When BaCaZn in I4mm is calculated with PET-OMAD-S (machine-learned potential), the heat of formation is -0.10 eV per atom.
We ran SevenNet-0 (machine-learned potential) on Co6PdNi in P3m1 and found that its elastic constant C44 is 55.57 GPa, its polycrystalline Poisson's ratio ν (Hill average) is 0.355, its polycrystalline longitudinal sound velocity is 5.562 km s⁻¹, its shear sound speed (polycrystalline) is 2.638 km s⁻¹ and its elastic-constant Debye temperature TD is 389.8 K.
We ran r2SCAN+D3(BJ)-ATM on the (1 0 0) surface plane of Ca2Mg5Y in I4/mmm (5.3 Å film) and found that its workfunction is 3.24 eV.
We ran TM on a substitutional indium impurity at the zinc site in La5Zn2Sn in I4/mcm (1 in 8) (remark: doubtful: it includes the strain energy of another functional's geometry) and found that its substitution energy is -0.65 eV.
We ran r2SCAN on a neutral oxygen self-interstitial in Ca4La2As3O2 in I4/mmm (44-atom cell, from the pure elements) and found that its formation energy is -5.30 eV.
When Rh2Pt in P-3m1 is calculated with SevenNet-l3i5 (machine-learned potential), the heat of formation is 0.00 eV per atom.
When the (1 0 0) surface plane of Li4CuNBr2 in Immm (7.3 Å film) is calculated with HISS+SOC, the calculated energy band gap is 2.19 eV.
When the (1 0 0) surface plane of Ba2CuO3 in Immm (3.8 Å film) is calculated with MACE-MPA-0 (machine-learned potential), the γ_surf is 0.56 J m-2.
When the (1 0 0) surface plane of SnPtO4 in Cmmm (6.5 Å film) is calculated with HSEsol (remark: doubtful: it includes the strain energy of another functional's geometry), the γ_surf is 1.60 J m-2.
We ran PBEsol on CoPt9Ni2 in P4/mmm and found that its electronic density of states near the Fermi level (within about 0.4 eV) is 1.392 states/eV per atom, its spin polarization P close to the Fermi level is -30.59 % and its highest spin moment of any atom is 1.998 μB.
We ran GW (G0W0 from HSE06) on a neutral O vacancy (site 6 of 9) in SrPb2Ti3O9 in Pm (30-atom cell) and found that its calculated HOMO-LUMO gap is 2.033 eV.
When the (11-20) surface of MoRuGe in P-6m2 (4.2 Å film) is calculated with HSEsol+SOC, the calculated energy band gap is 0.00 eV.
When neutral silver on the rhodium site (site 2 of 3) in Sr2Rh4AgSn3 in P-4m2 (30-atom cell) is calculated with r2SCAN, the average nearest-neighbor outward relaxation at the defect site is 0.108 Å and the max. displacement of host atoms is 0.109 Å.
When neutral scandium on the tellurium site (next to 3 Cu and 2 Sc) in CsSc3Cu2Te6 in C2/m (36-atom cell, from the pure elements) is calculated with r2SCAN (remark: doubtful), the formation energy is 3.43 eV.
When the (100) surface of HfZrSn in P4/nmm (8.2 Å film) is calculated with r2SCAN, the workfunction is 3.95 eV.
When a neutral Sb interstitial in In2Ga3AlSb6 in Pm (24-atom cell) is calculated with r2SCAN, the max. displacement of host atoms is 2.337 Å.
When a substitutional tantalum impurity at the titanium site (site 3 of 3) in lithium trititanate (Li2Ti3O7) in P21/m (1 in 12) is calculated with SOGGA (remark: doubtful: it includes the strain energy of another functional's geometry), the substitution energy is 1.49 eV.
We ran LDA on a substitutional tellurium impurity at the selenium site in Sc2CuSe in P21/m (1 in 8) (remark: doubtful: it includes the strain energy of another functional's geometry) and found that its substitution energy is 1.50 eV.
When a neutral C vacancy (site 4 of 4) in Ta5Nb3C8 in P4/mmm (32-atom cell) is calculated with HISS, the electronic density of states near the Fermi level (within about 0.4 eV) is 0.284 states/eV per atom.
When Hg substituting for Al in CoAl2S4 in I41/amd (1 in 8) is calculated with r2SCAN+rVV10 (remark: not the ground state; doubtful: the moment doesn't fit the electron count, so bands are partly filled on this k-mesh), the total spin moment per cell is 11.44 μB and the highest spin moment of any atom is 2.393 μB.
When the (1 1 0) surface plane of strontium hexafluorogermanate (SrGeF6) in Fm-3m (8.9 Å film) is calculated with WC, the ionisation energy is 7.41 eV.
We ran r2SCAN on Sn2GeTe4 in P-1 and found that its electronic density of states near the Fermi level (within about 0.4 eV) is 0.367 states/eV per atom.
We ran r2SCAN+SOC on the (0 1 0) surface plane of Ag3SF2 in Immm (4.9 Å film) and found that its calculated energy band gap is 0.00 eV.
When the (1 1 0) surface plane of Hf4CoAg in P4/mmm (8.9 Å film) is calculated with HSE06, the magnetization M is 0.13 Bohr magnetons per atom.
We ran r2SCAN+SOC on neutral rhodium on the magnesium site in MgTiRh4Zn2 in P4/mmm (32-atom cell, from the pure elements) (remark: doubtful: it includes the strain energy of another functional's geometry) and found that its formation energy is 1.80 eV.
When the (110) surface of AgCu2GaS4 in Pmn21 (9.7 Å film) is calculated with LDA, the electronic density of states near the Fermi level (within about 0.2 eV) is 0.698 states/eV per atom.
When the (11-20) surface plane of Nb2BAs in P63/mmc (6.7 Å film) is calculated with r2SCAN, the calculated energy band gap is 0.00 eV.
When the (1 0 0) surface plane of Pb4SnSe2Te3 in Imm2 (8.9 Å film) is calculated with PBEsol, the electron affinity χ is 3.93 eV.
When Fe3Ge in Fm-3m is calculated with PBEsol, the electronic density of states near the Fermi level (within about 0.2 eV) is 0.775 states/eV per atom, the average Fermi velocity is 2.732 10⁵ m/s, the spin polarization P close to the Fermi level is -18.26 % and the highest spin moment of any atom is 2.527 μB. Measurements on Fe3Ge (Pm-3m) find an ordered moment of 2.2 μB (for Fe, magnetization and Mossbauer spectroscopy).
When the (0 1 0) surface plane of CuCdAlTe3 in Cm (8.7 Å film) is calculated with HISS, the calculated energy band gap is 2.44 eV.
When the (1 0 0) surface plane of RbAgO2 in Cmcm (11.6 Å film) is calculated with PBEsol, the γ_surf is 0.20 J m-2.
We ran r2SCAN+rVV10+SOC on Sb substituting for Te (site 4 of 4) in Pb4SnSTe4 in Cm (1 in 12) and found that its substitution energy is 1.03 eV.